Crystal & Symmetry & Case & observed & Functional & Remark & Result \\
\hline
monoclinic Cd$_{3}$LiRbS$_{4}$ & Cm & - & - & r2SCANh & - & total magnetic moment per atom 0.0 Bohr magnetons per atom \\
rhombohedral InRbTe$_{2}$ & R-3m & - & - & r2SCAN+rVV10 & - & formation energy per atom -0.8 eV/atom \\
orthorhombic GaLi$_{3}$Cs$_{2}$O$_{4}$ & Ibam & - & - & a fit to the RPA's screening (on r2SCAN's bands) & - & reciprocal screening length 1.32 Å⁻¹ \\
triclinic Hf$_{15}$SiO$_{32}$ & P1 & (01-1) facet & - & r2SCAN+rVV10 & - & surface energy σ 1.6 J m⁻² \\
monoclinic In$_{2}$S$_{3}$ (indium sulfide) & Cc & - & In2S3 (R-3c): volume 21.83 Å³/atom (diffraction) & hybrid DFT (HSE06) & - & V/N 27 Å³/atom \\
monoclinic Ca$_{3}$K$_{2}$Br$_{8}$ & C2/m & - & - & r2SCAN+rVV10 & - & V/N 36 Å³/atom \\
Al4SiC4 & Pnma & (011) surface & - & DFT (r2SCAN) & - & ionisation energy 4.3 eV \\
tetragonal Fe$_{4}$CaB$_{4}$ & P4$_{2}$/n & - & - & DFT (r2SCAN) & - & calculated E$_{g}$ 0.0 eV \\
orthorhombic SrNaAsS$_{4}$ & Ama2 & light: 405, lifetime: 1, gap: HSE06, bands: semilocal, shift: -0.33 & - & AMSET (on r2SCAN's bands) & with an input set by hand & electron drift mobility in the PV cell 15.6 cm² V⁻¹ s⁻¹; μ$_{h}$ in the photovoltaic cell 5.4 cm² V⁻¹ s⁻¹ \\
ferberite (iron tungstate) & P2/c & - & bulk modulus 136 GPa (powder, high-pressure XRD to 20 GPa) & DFT (r2SCAN) & - & bulk modulus 162 GPa; G 44 GPa; Young's modulus 121 GPa \\
hexagonal Al$_{5}$C$_{3}$N & P6$_{3}$/mmc & - & Al5C3N (P63mc): volume 11.22 Å³/atom (diffraction) & DFT (r2SCAN) & - & V/N 11 Å³/atom \\
tetragonal Al$_{2}$CS & I-42d & (102) facet & - & DFT (r2SCAN) & - & surface energy σ 1.7 J m⁻² \\